Calculated properties

LDA gives As1 Ga3 P1 Sb1(11-20) surface (P3m1) (4.0 Å film) a mean distance to the nearest neighbour of 2.368 Å, a distance between the film's outermost nuclei of 2.965 Å and a shortest distance between two atoms of 2.271 Å. r2SCAN gives a neutral V_C center (next to 3 Nb and 3 Ti) in Al2 C2 Nb3 Ti1 (P3m1) (32-atom cell) a density of states within about 0.4 eV of the Fermi level of 0.443 states/eV per atom. HSE06 gives a sheet of GST124 (GeSb2Te4) (R3m) (1 layer) a computed band gap of 0.7 eV. LDA+U predicts that Al1 Bi1 Fe2 O6 (R3) has a largest spin moment on one atom of 4.106 μB. PBE gives the (0001) surface of 4H-Ge (P63/mmc) (13.3 Å film, hydrogen-capped) an ionization potential of 4.4 eV. rSCAN predicts that a Ga_Sn center (site 2 of 3) in Si7 Sn3 (R3m) (1 in 12) (remark: doubtful: it includes the strain energy of another functional's geometry) has a substitution energy of -0.3 eV. r2SCAN gives TaWMo (Cmmm) a computed band gap of 0.0 eV. MACE-MPA-0 (machine-learned potential) predicts that an In_Ge center in Ge1 Si1 W1 (I4mm) (1 in 9) has a substitution energy of 1.6 eV. PBEsol gives Au1 Cu1 In1 Lu1 (F-43m) a bulk modulus of 109 GPa. SCAN gives MgCdSe2 (P3m1) a computed band gap of 1.7 eV. HSE06@PBE gives a sheet of Hf1 S1 Se1 (P3m1) (4 layers) (remark: doubtful) an ionization potential of 6.1 eV. PBE predicts that the (010) surface of TiW (Cmmm) (13.7 Å film) has a work function of 4.6 eV. PBEsol gives Hg1 Mg3 S2 Se2 (Amm2) a volume of 25 Å³/atom. LDA predicts that the (11-20) surface of Y4AgHg2In (R-3m) (5.2 Å film) (remark: doubtful) has a density of states within about 0.2 eV of the Fermi level of 1.327 states/eV per atom. PBEsol predicts that alpha-iron(111) surface (6.5 Å film) has a magnetic moment of 2.6 μB/atom. PBE predicts that silicon carbide (SiC) (Iba2) has a volume of 10 Å³/atom. Measurements on SiC (27-layer polytype, R3m) find a volume of 10.34 Å³/atom (diffraction). PBEsol gives Zr2Nb3SiCN3 (Cm) a computed band gap of 0.0 eV. r2SCAN predicts that TiCo2InN (P4/mmm) has a magnetic moment of 0.6 μB/atom. rVV10 predicts that a neutral Ge_i center in Ga3 Ge4 Te4 Tl1 (P1) (24-atom cell) has a largest shift of a host atom of 0.334 Å. PBE+D3(BJ) predicts that Mo1 S1 Te1 (Cm) has a lattice constant a of 13.52 Å, a lattice constant b of 3.321 Å, a lattice constant c of 5.719 Å, a density of 6.746 g/cm³, a mean distance to the nearest neighbour of 2.499 Å and a β of the conventional cell of 101.4 °. PBE predicts that a (0001) slab of niobium digermanide (NbGe2) (P6_222) (11.4 Å film) has a work function of 4.2 eV. PBEsol predicts that Lu1 Ru2 Si2(100) surface (I4/mmm) (4.2 Å film) (remark: doubtful: it includes the strain energy of another functional's geometry) has a surface energy of 2.5 J/m2. r2SCAN gives La1 Pt2 Si2 (P4/nmm) a volume of 18 Å³/atom. PBEsol gives Al4 As1 P3 (P-43m) a formation energy of -0.5 eV/atom. PBE gives a Sn_Ge center (site 3 of 4) in Ge2 Si1 (P-1) (1 in 16) a lattice constant a of 4.029 Å, a lattice constant b of 6.980 Å, a lattice constant c of 10.64 Å, a mean distance from the doped site to its 4 nearest neighbours of 2.586 Å and a change in volume per atom of 1.976 %. LDA predicts that the (010) surface of AgInS2 (Pna21) (8.2 Å film) has a computed smallest direct gap of 1.166 eV. When bulk AgInS2 (Pna21) is measured, the band gap is 1.98 eV (300 K, polarized electroreflectance). PBEsol gives a neutral Ge_Si center (site 1 of 2) in Ca1 Ge2 Mg1 Si2 (R3m) (24-atom cell) a density of states within about 0.4 eV of the Fermi level of 0.221 states/eV per atom. LDA gives a neutral Ga_i center in Al1 Ga2 N4 Sc1 (P-42m) (32-atom cell, from the pure elements) (remark: doubtful: it includes the strain energy of another functional's geometry) a formation energy of 4.6 eV. PBE gives the (110) surface of Ni2Cu3Al5 (P4/mmm) (4.2 Å film) a density of states within about 0.2 eV of the Fermi level of 0.383 states/eV per atom. PBEsol predicts that C54 titanium digermanide(001) surface (4.4 Å film) has a density of states within about 0.2 eV of the Fermi level of 0.591 states/eV per atom. r2SCAN predicts that Si4CGe3 (R3m) has a density of states within about 0.4 eV of the Fermi level of 0.052 states/eV per atom. PBEsol gives Sb substituting for Si in Si2CO6 (C2) (12.5% Sb) a net spin moment of the cell of 1 μB and a largest spin moment on one atom of 0.167 μB.